First-principles data

## IrTi5 (P4/mmm)
HSEsol results
calculated band gap: 0.00 eV

## CoAu2GeS4 (Pmn21), no spin
SCAN+rVV10 results
calculated band gap: 0.00 eV

## MgSc3O (Cmmm)
WC results
calculated band gap: 0.00 eV

## MgCu2SiS4 (Pmn21), -1% biaxial strain in the (001) plane
DFT-LDA results
calculated band gap: 1.56 eV
experimental value: unstrained MgCu2SiS4 (orthorhombic, Pmn21): band gap 3.2 eV

## CuAuCo2N (P4/mmm)
PBEsol+DMFT results
remark: not the ground state
calculated band gap: 0.00 eV

## PbCu2SiTe4 (I222), on the lattice of BaCu2SiTe4
B1WC results
calculated band gap: 1.23 eV

## AuCN (R3m)
vdW-DF-C09 results
calculated band gap: 2.49 eV

## Sc4SbS3 (Pmm2)
DFT (r2SCAN) results
calculated band gap: 0.00 eV

## CaMnF6 (P312)
WC results
calculated band gap: 2.40 eV

## GeS2 (P42/nmc), at 4 GPa
HSE06+D3 results
calculated band gap: 2.53 eV
experimental value: GeS2 (phase not stated) at ambient pressure: band gap 3.4 eV

## alpha-cristobalite GeO2 (P41212), -1.6% uniaxial strain along [110]
hybrid DFT (HSE06) results
calculated band gap: 5.33 eV
experimental value: unstrained GeO2 (rutile, P42/mnm): band gap 4.68 eV (10 K, optical absorption)

## Sr2CdPBi (P21/m), on the lattice of Sr2ZnPBi
HISS results
calculated band gap: 0.87 eV

## Cd2Pb2SeTe3 (Amm2)
r²SCANh results
calculated band gap: 1.06 eV

## HCl (Pnma), at 1.5 GPa
HSE06+D3 results
calculated band gap: 7.42 eV

## Bi2Sb2STe5 (R3m)
HSE06+D3 results
calculated band gap: 0.76 eV

## ordered Hf0.8Zr0.2Mn (P4/mmm), spins ferromagnetic
WC results
calculated band gap: 0.00 eV